First-principles data

tetragonal AuV (#129) | BEEF-vdW (remark: doubtful) | V/N: 16.1 A^3/atom
tetragonal Zn2CaSrCl8 (#82) | optB88-vdW | computed energy gap: 4.35 eV
monoclinic NbAs2 (niobium diarsenide) (#12), (100) in-plane biaxial strain of -1.5% | DFT-r2SCAN | a: 9.387 Å | cell length b: 3.367 Å | c-axis lattice parameter: 7.721 Å | density: 7.538 g/cc | mean nearest-neighbor separation: 2.601 Å | minimum first-shell distance around As: 2.444 Å [observed: NbAs2 (C2/m): a = 9.402, b = 3.395, c = 7.821 Å (powder X-ray diffraction, on the paper's own axes); unstrained NbAs2 (monoclinic, C2/m): density = 7.41 g/cm³]
Pd5In (R32) | DFT-r2SCAN | E_form: -0.33 eV/atom
rutile germanium dioxide (#136), uniaxially strained by -1% along [110] | B3LYP | computed energy gap: 4.03 eV [observed: unstrained GeO2 (rutile, P42/mnm): band gap = 4.68 eV (10 K, optical absorption)]
CaPbSe2 (P4/mmm) | AFQMC | cohesion energy: 4.051 eV/atom
In3Al2P5 (I-4m2) | rVV10 | V/N: 24.3 A^3/atom
tetragonal PbPtAl2Sr (#107) | MACE-MPA-0 (machine-learned potential) | lowest zone-center optical phonon frequency (negative if imaginary): 51.64 cm^-1
hexagonal RhNiY (#187), same cell size and shape as YNiCu | DFT-HSE06 | density of states N(E) averaged over approximately EF ± 0.2 eV: 0.123 states/eV per atom | maximum spin magnetic moment on a single atom: 0.076 Bohr magnetons
orthorhombic SrBaO4 (#65), (100) in-plane biaxial strain of +1%, no out-of-plane cell relaxation | r2SCAN+D4 | lowest zone-center optical phonon frequency (negative if imaginary): -87.38 cm^-1 | mean high-frequency relative permittivity: 3.219 | zero-frequency electronic refractive index (directional average): 1.794
BaSrCu2As2 (P-3m1) | DFT-r2SCAN | V/N: 23.7 A^3/atom
monoclinic VNbGaCrO8 (#8) | DFT-PBEsol | E_form: -2.23 eV/atom